{"compound": "B2 PdAl", "space_group": "Pm-3m, No. 221", "system": "pressurized to 5 GPa", "method": "LDA", "electronic DOS in a window of about ±0.2 eV centered on the Fermi energy [states/eV per atom]": 0.311, "average Fermi velocity [10⁵ m/s]": 9.986}
{"compound": "MnFeO3", "space_group": "R3c", "method": "TPSS", "remark": "not the ground state", "highest spin magnetic moment among all atomic sites [μ_B]": 3.591}
{"compound": "MnCoNi6", "space_group": "C2/m", "system": "+1% biaxial strain in the (001) plane", "method": "r²SCAN", "net magnetization [μB/atom]": 1.22}
{"compound": "Na2MnOF4", "space_group": "Cmc21", "method": "PBE+U", "net magnetization [μB/atom]": 0.38}
{"compound": "tetragonal TaCo2Ag", "space_group": "P4/mmm, No. 123", "method": "vdW-DF-cx", "volume [A^3/atom]": 13.3}
{"compound": "TiO2", "space_group": "P3221", "method": "PET-OMat-S (machine-learned potential)", "volume [A^3/atom]": 20.2, "experimental value": "TiO2 (P42/mnm): volume = 10.41 Å³/atom (diffraction)"}
{"compound": "Sr2TiSnO6", "space_group": "P4/mbm", "method": "LDA", "remark": "doubtful: it includes the strain energy of another functional's geometry", "formation energy [eV/atom]": -3.09}
{"compound": "CdZnSSe", "space_group": "P3m1", "method": "GGA-PBEsol", "volume [A^3/atom]": 23.6}
{"compound": "hexagonal-diamond Ge", "space_group": "P63/mmc", "system": "+2.4% uniaxial strain along [11-20], other dimensions held", "method": "PET-OMat-S (machine-learned potential)", "min. optical phonon freq. at Γ (imag. as negative) [cm^-1]": 47.62}
{"compound": "NaCl-type scandium bismuthide", "method": "r²SCAN", "formation energy [eV/atom]": -0.86}
{"compound": "orthorhombic HfVB2", "space_group": "Pmn2_1, No. 31", "method": "PET-OMAD-S (machine-learned potential)", "shear modulus (VRH average) [GPa]": 169.9, "E_Hill [GPa]": 401.8}
{"compound": "ordered Hf0.4Zr0.2Ti0.4S2", "system": "freestanding sheet", "method": "HSE06", "CBM depth below vacuum [eV]": 5.22}